Calculated properties

With DFT (PBEsol), we obtain for a (010)-oriented orthorhombic Cu2SiS2Se surface [Imm2] (5.5 Å thick) an IP of 4.9 eV. Calculations on a neutral S vacancy (site 6 of 8) in monoclinic Zr2WMoS8 [Pm] (24-atom host supercell, chemical potentials taken from the elemental phases) with HSE06+D3(BJ) (remark: doubtful: it includes the strain energy of another functional's geometry) yield a formation energy E_f of 2.7 eV. Calculations on tetragonal Nb4ZnSi [P4/mcc] with PET-OMAD-S (machine-learned potential) yield a bulk modulus B_0 of 162 GPa. With DFT (PBEsol), we obtain for the (110) surface of PbCO2Cl [C2/m] (12.4 Å film) an IP of 6.5 eV. With DFT (r2SCAN), we obtain for a (100)-oriented double perovskite SFRO surface [I4/m] (11.0 Å thick) (remark: doubtful) an IP of 3.9 eV. Calculations on Pb substituting for Sb (site 2 of 3) in La2Pd3AuSb4 [C222] (1 in 12) with DFT (r2SCAN) yield an electronic DOS in a window of about ±0.4 eV centered on the Fermi energy of 0.369 states/eV per atom. Calculations on a Na-for-Mg substitution (5-fold site) in tetragonal magnesium boron nitride [P4/mmm] (1-in-24 replacement) with DD-RSH-CAM (remark: doubtful: a hybrid seldom loses a moment, so this one has probably kept a false state from its start) yield a computed max. energy gap near E_F of 1.384 eV, a computed energy separation between the highest filled and lowest empty states of 0.000 eV, a net magnetic moment of the simulation cell (spin only) of 0.000 μB and a maximum local spin moment of 0.151 μB. With DFT (PBEsol), we obtain for a (111)-oriented cubic CrCo3 surface [Pm-3m] (6.0 Å thick) (remark: doubtful) an electronic DOS in a window of about ±0.2 eV centered on the Fermi energy of 1.248 states/eV per atom, a spin polarization ratio near the Fermi energy of -61.60 % and a maximum local spin moment of 2.094 μB. With HSE12s, we obtain for a (100)-oriented tetragonal Ag2Zn2Sn surface [P4/mbm] (11.8 Å thick) (remark: doubtful) an electronic DOS in a window of about ±0.2 eV centered on the Fermi energy of 0.278 states/eV per atom. With PBEsol+DMFT, we obtain for a (110)-oriented cubic RhNiCuZn surface [F-43m] (4.1 Å thick) a computed E_g of 0.0 eV. With mBEEF, we obtain for a (110)-oriented orthorhombic CuAl5 surface [Pmmm] (11.2 Å thick) a computed E_g of 0.0 eV. As measured, La2O3 (Ia-3) has a volume of 18.62 Å³/atom (diffraction). Calculations on hexagonal lanthanum oxide [P-3m1] with HISS yield an atomic volume of 16 Å³/atom. With HISS, we obtain for the (110) surface of Ta5Pd [P4/mmm] (4.6 Å film) an electronic DOS in a window of about ±0.2 eV centered on the Fermi energy of 0.753 states/eV per atom. With DD-r²SCANH, we obtain for tetragonal MgZn7O8 [I-4m2] a computed max. energy gap near E_F of 3.145 eV and a computed energy separation between the highest filled and lowest empty states of 3.145 eV. Calculations on a Zn-for-Al substitution in tetragonal MgY2Al [P4/mmm] (1-in-8 replacement) with PET-OMAD-S (machine-learned potential) yield a substitutional energy of 0.3 eV. Calculations on a 2D form of orthorhombic vanadium disulfide [Cmce] (layer number N = 1) with mBEEF yield a magnetization M of 0.3 μ_B/atom. Calculations on the (101) surface of LaCoSb2 [P4/nmm] (4.0 Å film) with PBEsol+DMFT yield a largest persistent d-electron local moment in the paramagnet of 0.506 μB, a largest instantaneous d-shell moment m_inst of 1.498 μB and a mass enhancement factor of 1.546. With SCAN, we obtain for trigonal Y3Zn2Ag [P-3m1] (remark: doubtful: it includes the strain energy of another functional's geometry) a formation energy per atom of -0.4 eV per atom. Calculations on a (10-10)-oriented hexagonal NaGeSb surface [P63mc] (7.0 Å thick) with DFT (PBEsol) yield a ⟨d_NN⟩ of 2.795 Å, a film thickness (nucleus to nucleus) of 5.420 Å and a shortest interatomic distance d_min of 2.659 Å. With hybrid DFT (HSE06), we obtain for a neutral interstitial N atom in tetragonal Hf2TaNbC4 [I4/mmm] (32-atom simulation cell) an electronic DOS in a window of about ±0.4 eV centered on the Fermi energy of 0.224 states/eV per atom. With DFT (r2SCAN), we obtain for Cl substituting for S in Cs2PdS2 [Immm] (1 in 14) (remark: doubtful: the cell's symmetry or starting geometry may have kept it from a lower structure) a maximum local spin moment of 0.282 μB. With r²SCAN+D3(BJ)-ATM, we obtain for a (11-20)-oriented rhombohedral MgPt2Zn2Ga2 surface [R-3m] (6.5 Å thick) a computed E_g of 0.0 eV. Calculations on a Pd-for-Pt substitution (site 1 of 3) in tetragonal Ta4Pt5Zn [P4/mmm] (dopant: Pd, 4%) with vdW-DF2 yield an electronic DOS in a window of about ±0.4 eV centered on the Fermi energy of 0.542 states/eV per atom. With r²SCAN+D3(BJ)-ATM, we obtain for O substituting for Cl (3-fold site) in Y2NCl3 [Pbcn] (1 in 12) a net magnetic moment of the simulation cell (spin only) of 1 μB and a maximum local spin moment of 0.761 μB.